Computed values

Formula, Symmetry, lab value, Method, Remark, ΔH_f [eV atom⁻¹]
monoclinic BaGaH5, "P2_1, #4", -, DFT-LDA, doubtful: this method may have relaxed the cell to another structure than the given one, -0.45
Ta3Mo3Al2C4, P3m1, -, DFT (PBEsol), -, -0.28
HfTi2IrAu2Al3, Amm2, -, r2SCAN+SOC, -, -0.76
monoclinic In4SbP3, "Cm, #8", -, DFT (r2SCAN), -, -0.29
HfPd, P4/nmm, HfPd (Cmcm): formation enthalpy = -134.8 kJ/mol (high-temperature mixing calorimetry at 1400 K), PET-OMat-S (machine-learned potential), -, -0.64
trigonal CdHg2ZnS4, "P3m1, #156", -, DFT (PBEsol), -, -0.44
tetragonal VNbWC3, "I4mm, #107", -, WC, doubtful: it includes the strain energy of another functional's geometry, -0.31
La2Ti2O7, C2/m, -, r2SCAN+D3(BJ)-ATM, -, -3.57
hexagonal Ti4SbN2S, "P-6m2, #187", -, optB88-vdW, -, -1.48
cubic LiZrPtIn, "F-43m, #216", -, DFT (r2SCAN), -, -0.89
tetragonal Y4ScAl5, "P4/mmm, #123", -, DFT (r2SCAN), -, -0.46
Fr2LuAgI3Br3, Fmm2, -, OFR2, -, -1.62